| compound | symmetry | case | theory | remark | result | expt. |
|---|---|---|---|---|---|---|
| FeZrHf₄As₉ | No. 85 | - | DFT (PBE) | - | enthalpy of formation -0.72 eV/atom | - |
| GeS2 | Ibam | +1.2% biaxial strain in the (001) plane | SCAN | - | electron band mass 0.67 m_e | - |
| SnTaSe₄ | No. 10 | +1.5% uniaxial strain along [001] | PBE+D3(BJ) | - | volume per atom 24.3 Å3/atom | - |
| AlB₅P₆ | No. 189 | at 2 GPa | PBE+D3(BJ) | - | volumetric strain -5.404 % | - |
| LiCuBr2 | P-4m2 | +0.75% biaxial strain in the (001) plane | PBE+D3(BJ) | - | static dielectric constant κ 6.0 | - |
| BiNaK₂F₆ | No. 123 | - | DFT (PBEsol) | - | volume per atom 18.7 Å3/atom | - |
| MnSr₂O₄ | No. 139 | +2% uniaxial strain along [110] | DFT (r2SCAN) | - | volume per atom 13.0 Å3/atom | unstrained MnSr2O4 (I4/mmm): volume = 12.80 Å³/atom (diffraction) |
| WSnO₅ | No. 6 | +1.8% shear strain between [100] and [010] | DFT (PBE) | doubtful: the cells may differ in a second way, such as a distortion that only some of them made, so their differences needn't come from the stated change | hole effective mass (harmonic mean over directions) 2.250 m_e; strain-induced change in total energy -0.944 meV/atom | - |